The (11-20) surface plane of NiAs-type NiTe [P63/mmc, no. 194] (slab thickness = 6.0 Å) was studied in LDA, where its work function Φ equals 4.8 eV.
Within PBE, the (110) surface plane of PtCo2Fe [Pmmm, no. 47] (slab thickness = 8.4 Å) is found to have a magnetization M of 1.6 μ_B/atom.
P substituting for S (next to 2 Mg and 2 Zn) in MgZn3S4 [Pmm2] (under +3% of biaxial strain in the (001) plane, 25% P) was studied in PBEsol+U (remark: doubtful), where its calculated largest Eg near the Fermi energy equals 1.492 eV. In experiments on Zn0.75Mg0.25S (alloy, P63mc), the band gap is 3.95 eV (film, 300 K, optical transmission).
Within PBE, a (111)-oriented film of Ir2P (roughly 10 Å in thickness, outermost Ir sites occupied by Ru) is found to have an electronic DOS in a window of about ±0.2 eV centered on the Fermi energy of 0.817 states/eV per atom.
Within PBE, Vac_S[0] (next to 4 Zn) in ordered Hg0.5Zn0.5S [R3m, no. 160] (supercell size: 32 atoms, reference: pure elements) (remark: doubtful) is found to have a ΔEf of 3.3 eV.
Within PBE+D3, the (010) surface plane of ordered Cd0.5Zn0.5Se0.75Te0.25 [Cm, no. 8] (slab thickness = 6.3 Å) is found to have a calculated lowest direct bandgap of 1.865 eV.
Bi_Zn (site 1 of 2) in 4H-ZnS (1/16 substitution) was studied in PBEsol (remark: doubtful: the moment doesn't fit the electron count, so bands are partly filled on this k-mesh), where its total spin magnetic moment of the cell equals 0.890 μ_B and its highest spin magnetic moment among all atomic sites equals 0.242 μ_B.
Within PBE, a neutral Al-on-In antisite in InGaAl2N4 [P-42m] (32-atom cell) is found to have an average displacement of first-nearest-neighbor atoms away from the defect site of -0.201 Å and a maximum atomic displacement in the host lattice of 0.201 Å.
In2PO5 [P-1, no. 2] was studied in LDA, where its volume equals 12 Å³/atom. Measurements on it find a volume of 12.28 Å³/atom (diffraction).
Within PBEsol, BiIn [P4/nmm, no. 129] is found to have a mean Fermi speed of 6.478 10⁵ m/s.
Within r2SCAN, Hf_Ta in NbTaO5 [Pm, no. 6] (1/4 substitution) is found to have a calculated largest Eg near the Fermi energy of 2.185 eV and a calculated energy separation between the highest filled and lowest empty states of 0.000 eV.
Within PET-OMAD-S (machine-learned potential), ordered TiTa0.5Nb0.5VN3 [C2, no. 5] is found to have an ω_max(Γ) of the simulation cell of 700.7 cm-1 and a TiNbVN3–TiTaVN3 mixing energy (Imm2 endmembers as reference) of -1.770 meV per atom.
A 2D sheet of ordered W0.5Mo0.5Se0.5Te1.5 [Pm, no. 6] (N = 3 layers) was studied in PBE0@PBE (remark: doubtful), where its ionization potential (IP) equals 5.5 eV.
The (11-20) surface plane of delafossite InCuO2 [R-3m, no. 166] (slab thickness = 5.0 Å) was studied in PBE, where its ionization potential (IP) equals 4.7 eV.
Within HSE06@PBE, the (110) surface plane of SnSe2 [I-42d, no. 122] (slab thickness = 10.2 Å) is found to have a calculated lowest direct bandgap of 1.962 eV. Experimentally, bulk SnSe2 (CdI2 type, P-3m1) has a smallest direct gap of 1.62 eV (single crystal, 300 K, forbidden direct transitions, optical absorption edge).
The (10-10) surface plane of In [P63/mmc, no. 194] (slab thickness = 14.5 Å) was studied in MACE-MPA-0 (machine-learned potential), where its γ_surf equals 0.3 J m⁻². Experimentally, In (I4/mmm) has a mean surface energy of 0.674 J/m² (high temperature, near melting point).
Within PBEsol, Sb_As[0] in ordered AlSb0.75As0.25 [P-43m, no. 215] (simulation box of 32 atoms) is found to have an average displacement of first-nearest-neighbor atoms away from the defect site of 0.155 Å and a maximum atomic displacement in the host lattice of 0.155 Å.
Within r2SCAN, the (100) surface plane of WTiO5 [Pmn21, no. 31] (slab thickness = 9.5 Å) is found to have an electron affinity (EA) of 5.4 eV.
Within PBEsol, the (110) surface of Ni2GeSi [Pmm2] (9.1 Å film) is found to have a work function Φ of 4.7 eV.
The (11-20) surface plane of ordered Ge0.5Sn0.5C [R3m, no. 160] (slab thickness = 3.4 Å) was studied in PBE, where its work function Φ equals 4.1 eV.
Within PBE+D3(BJ), Zr2HfSe6 [P-3m1, no. 164] is found to have a lattice parameter a of 3.733 Å and a c of 18.15 Å.
Within PBE, a sheet of WMo2S3Se3 [Cm] (1 layer) (remark: doubtful) is found to have an electron affinity (EA) of 3.8 eV.
GaIn2AsP2 [Cc, no. 9] was studied in PBEsol, where its incompressibility equals 68 GPa.
Within PBE, Nb_Ta[0] (site 3 of 3) in ordered Ta1.5Nb0.5O5 [Pm, no. 6] (simulation box of 28 atoms) is found to have a calculated largest Eg near the Fermi energy of 1.752 eV and a calculated energy separation between the highest filled and lowest empty states of 1.752 eV.
Sc2InN3 [I4/mmm] was studied in LDA, where its calculated lowest direct bandgap equals 0.410 eV.
AlScO3 [R3c, no. 161] was studied in PBEsol, where its volume equals 10 Å³/atom. In the lab, AlScO3 (Pnma) shows a volume of 9.30 Å³/atom (diffraction).
ordered Ba0.25Sr0.75O [Pm-3m, no. 221] was studied in r2SCAN, where its electron effective mass m* equals 0.51 m0.
Vac_Ir[0] in Al4CuIrRu2 [Pmmm, no. 47] (simulation box of 32 atoms) was studied in PBE, where its electronic DOS in a window of about ±0.4 eV centered on the Fermi energy equals 0.324 states/eV per atom.
Within RPBE, Bi_Sn in ordered Sn0.2Si0.8C [P3m1, no. 156] (1/4 substitution) is found to have a calculated largest Eg near the Fermi energy of 0.229 eV and a calculated energy separation between the highest filled and lowest empty states of 0.000 eV.
Within TPSS, N_O (next to 3 Ta) in TaZnNa2O4 [P-6m2, no. 187] (25% N doping) (remark: doubtful: the average over energy may be far from the value at the Fermi level itself, and can even change the other way) is found to have an electronic DOS in a window of about ±0.4 eV centered on the Fermi energy of 0.057 states/eV per atom.
Within revPBE, a sheet of Ge4TeSe3 (remark: doubtful: it includes the strain energy of another functional's geometry) is found to have an enthalpy of mixing from the two-dimensional end members GeTe and GeSe of the same structure type of 4.165 meV per atom.
A 2D sheet of 1T-HfS2 (N = 2 layers) was studied in PBE+D3(BJ), where its electron affinity (EA) equals 5.2 eV.